Computed values

Within r2SCAN+D3(BJ), 4H-SnS2 (P6_3mc, hexagonal) is found to have a unit-cell edge length a of 3.658 Å, a lattice parameter c of 11.90 Å, a calculated density of 4.403 g/cc, a mean nearest-neighbour (NN) spacing of 2.569 Å and a mean Sn–neighbor distance (6 nearest neighbors) of 2.569 Å. Measurements on it find a = 3.645 Å (4H). Measurements on SnS2 (hexagonal, P-3m1) find a density of 4.51 g/cm³.
Within r2SCAN+rVV10, TiMnTe4 (P-3m1, trigonal) (at a pressure of 1.5 GPa) is found to have a unit-cell edge length a of 3.804 Å, a lattice parameter c of 12.40 Å, a calculated density of 6.551 g/cc, a mean nearest-neighbour (NN) spacing of 2.717 Å, a shortest Te–neighbor distance in the first coordination shell of 2.674 Å and a maximum distance from Te to its first-shell neighbors of 2.760 Å.
MgCN2 (C2/m) was studied in DFT (r2SCAN), where its unit-cell edge length a equals 5.638 Å, its b lattice parameter equals 3.254 Å, its lattice parameter c equals 5.074 Å, its calculated density equals 2.472 g/cc, its mean nearest-neighbour (NN) spacing equals 1.467 Å and its mean C–neighbor distance (2 nearest neighbors) equals 1.226 Å.
GaAl2B2Sb5 (R3m, rhombohedral) (under uniaxial strain of -0.5% in the [0001] direction) was studied in DFT (r2SCAN), where its unit-cell edge length a equals 4.106 Å, its lattice parameter c equals 50.62 Å, its calculated density equals 5.083 g/cc, its mean nearest-neighbour (NN) spacing equals 2.446 Å, its shortest Ga–neighbor distance in the first coordination shell equals 2.569 Å and its maximum distance from Ga to its first-shell neighbors equals 2.614 Å.
Within DFT (r2SCAN), LiO (P-62m) (+3% uniaxial strain along [1-100]) is found to have a unit-cell edge length a of 5.413 Å, a lattice parameter c of 3.951 Å, a calculated density of 2.325 g/cc, a mean nearest-neighbour (NN) spacing of 1.770 Å, a shortest Li–neighbor distance in the first coordination shell of 1.976 Å and a maximum distance from Li to its first-shell neighbors of 2.134 Å. Experimentally, unstrained LiO (hexagonal, P63/mmc) has a density of 2.31 g/cm³ (298 K).
wolframite-type ScTaO4 (P2/c, monoclinic) (under uniaxial strain of -2% in the [100] direction) was studied in DFT (r2SCAN), where its unit-cell edge length a equals 4.710 Å, its b lattice parameter equals 5.743 Å, its lattice parameter c equals 5.144 Å, its calculated density equals 6.920 g/cc, its mean nearest-neighbour (NN) spacing equals 1.950 Å and its shortest Sc–neighbor distance in the first coordination shell equals 2.072 Å.
CaYAuAg (F-43m, cubic) was studied in DFT (r2SCAN), where its unit-cell edge length a equals 7.204 Å, its calculated density equals 7.707 g/cc and its mean nearest-neighbour (NN) spacing equals 3.119 Å.
MgZn5S4Se2 (P3m1) (-2% biaxial strain in the (0001) plane) was studied in DFT (r2SCAN), where its unit-cell edge length a equals 3.820 Å, its lattice parameter c equals 19.48 Å, its calculated density equals 4.299 g/cc, its mean nearest-neighbour (NN) spacing equals 2.356 Å, its shortest Se–neighbor distance in the first coordination shell equals 2.399 Å and its maximum distance from Se to its first-shell neighbors equals 2.466 Å.
In3Al4As7 (R3m) was studied in hybrid DFT (HSE06), where its unit-cell edge length a equals 4.144 Å, its lattice parameter c equals 71.18 Å, its calculated density equals 4.597 g/cc and its mean nearest-neighbour (NN) spacing equals 2.494 Å.
GeCu2O4 (C2/c) (+1.2% uniaxial strain along [100]) was studied in hybrid DFT (HSE06), where its unit-cell edge length a equals 7.905 Å, its b lattice parameter equals 7.906 Å, its lattice parameter c equals 9.779 Å, its calculated density equals 5.732 g/cc, its mean nearest-neighbour (NN) spacing equals 1.820 Å and its shortest Cu–neighbor distance in the first coordination shell equals 1.945 Å.
Within DFT (r2SCAN), Sn3Ge8Pb (P3m1, trigonal) is found to have a unit-cell edge length a of 4.238 Å, a lattice parameter c of 21.04 Å, a calculated density of 5.808 g/cc, a mean nearest-neighbour (NN) spacing of 2.569 Å, a shortest Sn–neighbor distance in the first coordination shell of 2.618 Å and a maximum distance from Sn to its first-shell neighbors of 2.675 Å.
Within DFT (r2SCAN), Pd3Se2 (R32, rhombohedral) (at a pressure of 2.5 GPa) is found to have a unit-cell edge length a of 6.411 Å, a lattice parameter c of 7.777 Å, a calculated density of 8.588 g/cc, a mean nearest-neighbour (NN) spacing of 2.522 Å, a shortest Pd–neighbor distance in the first coordination shell of 2.522 Å and a maximum distance from Pd to its first-shell neighbors of 2.773 Å.
Within hybrid DFT (HSE06), Cd5Hg3S8 (P3m1) is found to have a unit-cell edge length a of 4.178 Å, a lattice parameter c of 27.18 Å, a calculated density of 5.740 g/cc, a mean nearest-neighbour (NN) spacing of 2.553 Å, a shortest Cd–neighbor distance in the first coordination shell of 2.548 Å and a maximum distance from Cd to its first-shell neighbors of 2.560 Å.
BaSrAsI (R3m, rhombohedral) (-1.6% biaxial strain parallel to (11-20)) was studied in hybrid DFT (HSE06), where its unit-cell edge length a equals 4.681 Å, its lattice parameter c equals 23.94 Å, its calculated density equals 4.620 g/cc, its mean nearest-neighbour (NN) spacing equals 3.218 Å, its shortest I–neighbor distance in the first coordination shell equals 3.504 Å and its maximum distance from I to its first-shell neighbors equals 3.701 Å.
Rh2Ni2Mg3In (Fmmm) (-3% biaxial strain in the (100) plane) was studied in DFT (r2SCAN), where its unit-cell edge length a equals 6.479 Å, its b lattice parameter equals 8.322 Å, its lattice parameter c equals 8.447 Å, its calculated density equals 7.451 g/cc, its mean nearest-neighbour (NN) spacing equals 2.637 Å and its shortest Rh–neighbor distance in the first coordination shell equals 2.637 Å.
Within DFT (PBEsol), PtSi (C2/m) is found to have a unit-cell edge length a of 6.647 Å, a b lattice parameter of 3.934 Å, a lattice parameter c of 5.338 Å, a calculated density of 11.61 g/cc, a mean nearest-neighbour (NN) spacing of 2.376 Å and an angle β between the conventional lattice vectors a and c of 113.8 degrees. Experimentally, PtSi (MnP type, Pnma) has a density of 12.394 g/cm³ (X-ray density).
Within DFT (r2SCAN), NaLuRuH6 (F-43m, cubic) is found to have a unit-cell edge length a of 6.884 Å, a calculated density of 6.211 g/cc, a mean nearest-neighbour (NN) spacing of 1.857 Å, a shortest Ru–neighbor distance in the first coordination shell of 1.692 Å and a maximum distance from Ru to its first-shell neighbors of 1.692 Å.
Within hybrid DFT (HSE06), NaAgHgGeSSe3 (P1) (-1% biaxial strain in the (010) plane) is found to have a unit-cell edge length a of 5.731 Å, a b lattice parameter of 5.874 Å, a lattice parameter c of 7.433 Å, a calculated density of 5.250 g/cc, a mean nearest-neighbour (NN) spacing of 2.429 Å and a shortest S–neighbor distance in the first coordination shell of 2.221 Å.
Within hybrid DFT (HSE06), K3ScCl6 (R-3, rhombohedral) is found to have a unit-cell edge length a of 7.727 Å, a lattice parameter c of 18.09 Å, a calculated density of 1.997 g/cc, a mean nearest-neighbour (NN) spacing of 2.692 Å, a shortest Cl–neighbor distance in the first coordination shell of 2.499 Å and a maximum distance from Cl to its first-shell neighbors of 2.499 Å.
Al6PAs2Sb3 (P3m1, trigonal) (-1.5% biaxial strain parallel to (0001)) was studied in DFT (r2SCAN), where its unit-cell edge length a equals 4.093 Å, its lattice parameter c equals 20.73 Å, its calculated density equals 3.909 g/cc, its mean nearest-neighbour (NN) spacing equals 2.494 Å, its shortest As–neighbor distance in the first coordination shell equals 2.464 Å and its maximum distance from As to its first-shell neighbors equals 2.494 Å.
CsSnFBr2 (P2_1/m, monoclinic) (at a pressure of 6 GPa) was studied in hybrid DFT (HSE06), where its unit-cell edge length a equals 8.031 Å, its b lattice parameter equals 4.136 Å, its lattice parameter c equals 8.163 Å, its calculated density equals 5.510 g/cc, its mean nearest-neighbour (NN) spacing equals 2.552 Å and its shortest Br–neighbor distance in the first coordination shell equals 2.891 Å.
SrCaBi4O8 (Cm, monoclinic) (+2.4% biaxial strain parallel to (100)) was studied in r2SCAN+D3(BJ), where its unit-cell edge length a equals 18.96 Å, its b lattice parameter equals 4.387 Å, its lattice parameter c equals 6.104 Å, its calculated density equals 7.176 g/cc, its mean nearest-neighbour (NN) spacing equals 2.107 Å and its shortest O–neighbor distance in the first coordination shell equals 2.004 Å.
Sb2Se2Te (R3m, rhombohedral) (under uniaxial strain of -2.4% in the [1-100] direction) was studied in r2SCAN+D3(BJ), where its unit-cell edge length a equals 4.047 Å, its lattice parameter c equals 29.79 Å, its calculated density equals 6.145 g/cc, its mean nearest-neighbour (NN) spacing equals 2.881 Å, its shortest Te–neighbor distance in the first coordination shell equals 2.943 Å and its maximum distance from Te to its first-shell neighbors equals 2.952 Å. Experimentally, unstrained Sb2Se2Te (R3m) has a = 4.112, c = 29.495 Å (diffraction).
Within DFT (r2SCAN), Ga2AlAsS3 (Cm, monoclinic) is found to have a unit-cell edge length a of 12.80 Å, a b lattice parameter of 3.770 Å, a lattice parameter c of 6.624 Å, a calculated density of 3.554 g/cc, a mean nearest-neighbour (NN) spacing of 2.277 Å and an angle β between the conventional lattice vectors a and c of 99.33 degrees.